Computed values

With DFT-r2SCAN, we obtain for TaNbNi2Si2 (Pmn21) a density of states N(E) averaged over approximately E_F ± 0.4 eV of 0.562 states/eV per atom.
Calculations on TiCu₂Al intermetallic (Fm3̄m) (+2.4% biaxial strain in (111), no Poisson relaxation) with EAM (force field) yield an E(ε) − E(0) of 7.887 meV/atom and an average in-plane stress (σ_xx + σ_yy)/2 (tensile > 0) of 3.543 GPa.
With r2SCAN+rVV10, we obtain for carbon (C) (R3̄m) ([11̄00]–[112̄0] shear strain: +2.4%) a calculated bandgap of 0.00 eV. Experimentally, unstrained C (phase not stated) has a band gap of 5.5 eV (indirect).
With DFT-PBEsol, we obtain for Ti₅Au intermetallic (C2/m) a density of states N(E) averaged over approximately E_F ± 0.2 eV of 1.658 states/eV per atom.
With DFT-HSE06, we obtain for V₃PO₇ (R3m) (↑↑↓ spin order) a total magnetic moment per atom of 0.18 μ_B/atom.
With DFT-r2SCAN, we obtain for ordered Ba₀.₅Sr₀.₅Co₂P₄ (P4/mmm) (12 GPa) an average volume per atom of 15.4 Å³/atom.
Calculations on BiAlCl6 (R-3) with DFT-r2SCAN yield an average volume per atom of 24.5 Å³/atom. In experiments on BiAlCl6 (P21/c), the volume is 29.79 Å³/atom (diffraction).
Calculations on the ruthenium iridium oxide RuIrO₄ (Pmn2₁) ((001) plane strained biaxially by +2.4%) with DFT-r2SCAN yield an average volume per atom of 10.7 Å³/atom.